First-principles data

With r2SCAN+U, we obtain for Fe1 O4 Rb2 Ti1 [I-4] a volume of 17.1 Å^3/atom.
With r2SCAN, we obtain for Hf1 Pd1 Sb1 [Pnma] a ρ of 11.64 g/cm3, a decomposition energy ΔE_d (compound minus competing phases) of 117 meV atom⁻¹, a cohesive energy (E_coh) of 4.96 eV per atom and a density of states at the Fermi level of 0.33 per eV per atom.
With r2SCAN, we obtain for Cu1 O3 Ru1 [C2] a volume of 10.4 Å^3/atom.
With r2SCAN+rVV10, we obtain for CuAl4P3S2 [I-4m2] a volume of 19.5 Å^3/atom.
With r2SCAN, we obtain for Ge1 Re3 Si2 Ti3 [P-62m] a ρ of 10.50 g/cm3, a decomposition energy ΔE_d (compound minus competing phases) of 70 meV atom⁻¹, a cohesive energy (E_coh) of 6.17 eV per atom and a density of states at the Fermi level of 0.19 per eV per atom.
Calculations on Be4 Na1 P4 Sc1 [P-3m1] with r2SCAN yield a net magnetization of 0.00 μ_B/atom.
Calculations on Ta3VOs2B3 [Pmma] with PBE yield a ρ of 15.17 g/cm3, a cohesive energy (E_coh) of 7.88 eV per atom and a density of states at the Fermi level of 0.35 per eV per atom.
With r2SCAN, we obtain for perovskite YRuO3 a maximum on-site magnetic moment of 0.58 μ_B, a magnetization of 0.00 T and an energy by which FM order is favored over the best competing order of -9 meV per magnetic atom. When it is measured, the ordered moment is 0.33 μB (for Ru, 1.7 K, neutron powder diffraction).
With PBEsol, we obtain for Ba1 La1 Ni1 O6 Ru1 [R3] a net magnetization of 0.00 μ_B/atom.
With r2SCAN+U, we obtain for Rb2Co2O5 [Cmc21] a net magnetization of 0.00 μ_B/atom.
Calculations on CsCuWSe4 [I-4] with PBE yield a volume of 31.9 Å^3/atom.
With r2SCAN, we obtain for Fe1 Mn3 Y2 [R-3m] a calculated band gap of 0.00 eV.
With r2SCAN+rVV10, we obtain for Be2 Li1 N2 Na1 [I4/mcm] a G of 42 GPa and an E of 111 GPa.
With r2SCAN+U, we obtain for Rb2KFeF6 [P21/c] a formation energy of -2.95 eV per atom.
Calculations on BaMgSi [P4/nmm] with PBE yield a volume of 28.4 Å^3/atom. As measured, it has a volume of 27.88 Å³/atom (diffraction).
With HSE06, we obtain for Br1 Hf2 Nb1 O6 [Pm] a calculated smallest valence-to-conduction band separation at the same k-point of 1.96 eV.
Calculations on Cd1 O4 Rb2 Sn1 [I-4] with r2SCAN yield a formation energy of -1.58 eV per atom.
Calculations on Br1 F2 Fe1 [P4/nmm] with r2SCAN+U yield a maximum on-site magnetic moment of 3.89 μ_B, a magnetization of 0.00 T and an energy by which FM order is favored over the best competing order of -112 meV per magnetic atom.
Calculations on Ag2 Rb2 Se4 Sn1 [Ibam] with r2SCAN+rVV10 yield a ρ of 5.26 g/cm3 and a cohesive energy (E_coh) of 3.24 eV per atom.
Calculations on Mg2In2Se5 [P-3m1] with HSE06 yield a calculated smallest valence-to-conduction band separation at the same k-point of 1.45 eV.
Calculations on sinoite (disilicon dinitride oxide) with PBE yield a volume of 12.2 Å^3/atom. In experiments on it, the volume is 11.70 Å³/atom (diffraction).
With HSE06, we obtain for Zr2I3Br [Cm] a calculated smallest valence-to-conduction band separation at the same k-point of 0.74 eV.
With HSE06, we obtain for KLaTiO4 [P4/nmm] a calculated band gap of 4.12 eV. As measured, it has a band gap of 4.09 eV (powder).
Calculations on Ac4 Mn3 Ni1 O12 [R-3c] with r2SCAN+U yield a volume of 12.4 Å^3/atom.
Calculations on Ca2CdIrO6 [R-3] with r2SCAN yield a ρ of 6.20 g/cm3, a decomposition energy ΔE_d (compound minus competing phases) of 31 meV atom⁻¹ and a cohesive energy (E_coh) of 4.85 eV per atom.
With PBE, we obtain for triclinic CaGe2O5 a ρ of 4.65 g/cm3, a decomposition energy ΔE_d (compound minus competing phases) of 6 meV atom⁻¹ and a cohesive energy (E_coh) of 5.17 eV per atom. Experimentally, CaGe2O5 (phase not stated) has a density of 4.86 g/cm³.
With HSE06, we obtain for Cu1 Te5 Y1 Zn3 [P3m1] a calculated smallest valence-to-conduction band separation at the same k-point of 1.77 eV.
Calculations on Gd3 Pd6 Si4 [Cmmm] with r2SCAN (remark: the magnetic order is undecided) yield a net magnetization of 0.00 μ_B/atom.
With r2SCAN+U, we obtain for Ag3 O13 U4 [Amm2] a volume of 17.1 Å^3/atom.
Calculations on Ga1 Li1 P2 Sr1 [P21/c] with PBE yield a ρ of 3.51 g/cm3, a decomposition energy ΔE_d (compound minus competing phases) of -53 meV atom⁻¹ and a cohesive energy (E_coh) of 3.40 eV per atom.
Calculations on NaMoNF3 [Cc] with r2SCAN yield a volume of 13.9 Å^3/atom.
Calculations on Li1 Mn2 N2 Na1 [P4mm] with r2SCAN+rVV10 yield a ρ of 4.00 g/cm3, a decomposition energy ΔE_d (compound minus competing phases) of 183 meV atom⁻¹ and a cohesive energy (E_coh) of 3.58 eV per atom.